Calculated properties

r2SCAN meta-GGA run on RbTaMoO6 in P41 finished: calculated bandgap energy = 3.20 eV
G0W0 with spin-orbit coupling run on LiScTe2 in #164 finished: calculated bandgap energy = 1.34 eV
r2SCAN meta-GGA run on Ca3Ni2Ge3 in #63 finished: calculated bandgap energy = 0.00 eV
HSE06 hybrid DFT run on Bi2OS2 in #129 finished: calculated bandgap energy = 1.31 eV; vs observed: optical gap = 0.99 eV (from a Tauc plot that assumes a direct transition, at an unstated temperature, by diffuse reflectance, on a powder)
DD-r2SCANH with spin-orbit coupling run on aluminum tantalate in #60 finished: calculated bandgap energy = 5.83 eV
HSE06 hybrid DFT run on K2PtC2 in P-3m1 finished: calculated bandgap energy = 1.62 eV
DD-r2SCANH run on NaMgCl3 in #161 finished: calculated bandgap energy = 8.62 eV
r2SCAN meta-GGA run on Zr2RuPt in #225 finished: calculated bandgap energy = 0.00 eV
HSE06 hybrid DFT run on YAcO2Te in #63 finished: calculated bandgap energy = 2.66 eV
r2SCAN meta-GGA run on Pr4O5Se in #6 (remark: 4f levels left out) finished: calculated bandgap energy = 3.27 eV
r2SCAN meta-GGA run on Ra7BaPt in #107 finished: calculated bandgap energy = 0.00 eV
r2SCAN meta-GGA run on Li3Fe2O5 in #71 finished: calculated bandgap energy = 0.00 eV